tolbachite (CuCl₂)
functional: LDA
spin moment per Cu atom: 0.00 Bohr magnetons
measured: ordered moment 0.5 μB (monoclinic layered, for Cu, 2 K, neutron powder diffraction)

monoclinic CuF₂
functional: revPBE
spin moment per Cu atom: 0.63 Bohr magnetons
measured: ordered moment 0.75 μB (for Cu, at 1.9 K, by neutron diffraction, on a powder)